Calculated properties

LAK gives monoclinic RhRu$_{2}$ (C2/c, no. 15) an electronic DOS in a window of about ±0.2 eV centered on the Fermi energy of 0.853 states/eV per atom.
PBEsol predicts that orthorhombic Al$_{2}$In$_{2}$Ba (Imm2, no. 44) has an electronic DOS in a window of about ±0.2 eV centered on the Fermi energy of 0.270 states/eV per atom.
LDA predicts that ReNbTe4 (P-6m2) (at 4 GPa) has an electronic DOS in a window of about ±0.2 eV centered on the Fermi energy of 0.808 states/eV per atom.
PBE predicts that trigonal GaIn$_{2}$S$_{3}$ (P$\bar{3}$m1, no. 164) (remark: doubtful) has an electronic DOS in a window of about ±0.2 eV centered on the Fermi energy of 0.364 states/eV per atom.
r²SCAN gives PtSn4 (Ccce) (+0.5% biaxial strain in the (001) plane) an electronic DOS in a window of about ±0.2 eV centered on the Fermi energy of 0.298 states/eV per atom, an E$_{strained}$ − E$_{unstrained}$ of 0.506 meV atom⁻¹ and a direction-averaged in-plane stress σ$_{ip}$ (positive for tension) of 0.627 GPa.
PW91 predicts that K2NaWF6 (Fm-3m) has an electronic DOS in a window of about ±0.2 eV centered on the Fermi energy of 1.641 states/eV per atom.
PBE+rVV10L gives orthorhombic NbZrSi$_{2}$ (Pmc2$_{1}$, no. 26) an electronic DOS in a window of about ±0.2 eV centered on the Fermi energy of 0.462 states/eV per atom.
LDA gives monoclinic PbVAs$_{2}$Cl$_{2}$ (P2/m, no. 10) (under 0.5 GPa) an electronic DOS in a window of about ±0.2 eV centered on the Fermi energy of 0.585 states/eV per atom, a near-E$_{F}$ spin polarization of 36.44 % and a largest single-site spin moment (m$_{max}$) of 0.639 μB.
vdW-DF predicts that hexagonal VZrS$_{4}$ (P$\bar{6}$m2, no. 187) (remark: doubtful) has an electronic DOS in a window of about ±0.2 eV centered on the Fermi energy of 0.139 states/eV per atom and a near-E$_{F}$ spin polarization of 60.64 %.
PBE predicts that alpha-Pd$_{3}$Nb (biaxially strained by +1.6% in the (100) plane) has an electronic DOS in a window of about ±0.2 eV centered on the Fermi energy of 0.499 states/eV per atom, an average Fermi velocity of 4.416 10⁵ m/s, an E$_{strained}$ − E$_{unstrained}$ of 5.090 meV atom⁻¹ and a direction-averaged in-plane stress σ$_{ip}$ (positive for tension) of 3.239 GPa.
LDA gives TiGaSb (Fdd2) an electronic DOS in a window of about ±0.2 eV centered on the Fermi energy of 0.387 states/eV per atom.
r²SCAN predicts that orthorhombic AlBNSb (Pmm2, no. 25) (same cell size and shape as AlBNAs) has an electronic DOS in a window of about ±0.2 eV centered on the Fermi energy of 0.182 states/eV per atom and an average Fermi velocity of 8.422 10⁵ m/s.
PBEsol gives Zn2AsH (P4/mmm) an electronic DOS in a window of about ±0.2 eV centered on the Fermi energy of 0.264 states/eV per atom, an average Fermi velocity of 8.933 10⁵ m/s, a Hill shear modulus of 26.90 GPa, a Young's modulus (Voigt–Reuss–Hill average) of 72.97 GPa, a single-crystal elastic constant C11 of 112.7 GPa and a single-crystal elastic constant C12 of 83.14 GPa.
LDA predicts that monoclinic IrPt$_{2}$TiSi$_{4}$ (Pm, no. 6) (remark: doubtful) has an electronic DOS in a window of about ±0.2 eV centered on the Fermi energy of 0.363 states/eV per atom.
PBE gives cubic perovskite NbSrO$_{3}$ (Pm$\bar{3}$m, no. 221) (remark: doubtful) an electronic DOS in a window of about ±0.2 eV centered on the Fermi energy of 0.235 states/eV per atom.
WC gives hexagonal Nb$_{3}$YC$_{3}$ (P$\bar{6}$m2, no. 187) (biaxially strained by -1.5% in the (0001) plane) an electronic DOS in a window of about ±0.2 eV centered on the Fermi energy of 0.612 states/eV per atom.
Measurements on unstrained PdCo (alloy, Fm-3m) find an ordered moment of 2 μB (for Co, neutron diffuse scattering). vdW-DF gives tetragonal PdCo (P4/mmm, no. 123) (biaxially strained by -1% in the (001) plane) an electronic DOS in a window of about ±0.2 eV centered on the Fermi energy of 1.165 states/eV per atom, an average Fermi velocity of 3.437 10⁵ m/s, a near-E$_{F}$ spin polarization of -75.65 % and a largest single-site spin moment (m$_{max}$) of 1.835 μB.
LDA+U predicts that GdNi5 (P6/mmm) has an electronic DOS in a window of about ±0.2 eV centered on the Fermi energy of 1.131 states/eV per atom, a near-E$_{F}$ spin polarization of 15.87 % and a largest single-site spin moment (m$_{max}$) of 6.936 μB.
rev-vdW-DF2 predicts that rhombohedral Al$_{4}$C$_{2}$Sn (R3m, no. 160) has an electronic DOS in a window of about ±0.2 eV centered on the Fermi energy of 0.227 states/eV per atom.
PBEsol predicts that monoclinic HfW$_{2}$ZrSi$_{4}$ (Pm, no. 6) has an electronic DOS in a window of about ±0.2 eV centered on the Fermi energy of 0.622 states/eV per atom.
r2SCAN+D3(BJ) predicts that orthorhombic Se (Pmma, no. 51) (biaxially strained by -1.5% in the (001) plane) has an electronic DOS in a window of about ±0.2 eV centered on the Fermi energy of 0.396 states/eV per atom, an average Fermi velocity of 10.92 10⁵ m/s and a direction-averaged in-plane stress σ$_{ip}$ (positive for tension) of -2.506 GPa.
LDA gives tetragonal SrN$_{2}$ (I4/mmm, no. 139) an electronic DOS in a window of about ±0.2 eV centered on the Fermi energy of 0.484 states/eV per atom and an average Fermi velocity of 5.414 10⁵ m/s.
PBE gives HfZrTiN3 (I4mm) (+2.25% biaxial strain in the (100) plane) an electronic DOS in a window of about ±0.2 eV centered on the Fermi energy of 0.350 states/eV per atom.
r²SCAN gives cubic perovskite RuBaO$_{3}$ an electronic DOS in a window of about ±0.2 eV centered on the Fermi energy of 0.252 states/eV per atom, a near-E$_{F}$ spin polarization of -50.77 % and a largest single-site spin moment (m$_{max}$) of 1.651 μB.
PBEsol gives orthorhombic ordered NiGe$_{0.5}$Si$_{0.5}$ (Pmn2$_{1}$, no. 31) an electronic DOS in a window of about ±0.2 eV centered on the Fermi energy of 0.258 states/eV per atom.
r²SCAN predicts that rock-salt TiN (Fm-3m) has an electronic DOS in a window of about ±0.2 eV centered on the Fermi energy of 0.408 states/eV per atom and an average Fermi velocity of 7.309 10⁵ m/s.
PBE gives monoclinic Ti$_{3}$TaSi$_{4}$ (Pm, no. 6) an electronic DOS in a window of about ±0.2 eV centered on the Fermi energy of 0.481 states/eV per atom.
PBE gives ZrMoN2 (P-6m2) (+1.5% biaxial strain in the (0001) plane) an electronic DOS in a window of about ±0.2 eV centered on the Fermi energy of 0.260 states/eV per atom and an average Fermi velocity of 2.280 10⁵ m/s.
WC predicts that Heusler MnPd2Ge (Fm-3m) (+3% biaxial strain in the (001) plane, other dimensions held) has an electronic DOS in a window of about ±0.2 eV centered on the Fermi energy of 0.548 states/eV per atom, an average Fermi velocity of 5.374 10⁵ m/s, a near-E$_{F}$ spin polarization of -1.76 % and a largest single-site spin moment (m$_{max}$) of 3.888 μB.
PBE predicts that tetragonal RuHfSr$_{2}$O$_{6}$ (P4/mmm, no. 123) has an electronic DOS in a window of about ±0.2 eV centered on the Fermi energy of 0.233 states/eV per atom, a near-E$_{F}$ spin polarization of -71.77 % and a largest single-site spin moment (m$_{max}$) of 1.401 μB.
LDA predicts that tetragonal Co$_{2}$Fe$_{3}$Mn$_{3}$ (P$\bar{4}$m2, no. 115) has an electronic DOS in a window of about ±0.2 eV centered on the Fermi energy of 1.213 states/eV per atom, a near-E$_{F}$ spin polarization of 37.61 % and a largest single-site spin moment (m$_{max}$) of 2.361 μB.
PBEsol predicts that a free-standing 2D crystal of NbSTe has an electronic DOS in a window of about ±0.2 eV centered on the Fermi energy of 1.131 states/eV per atom.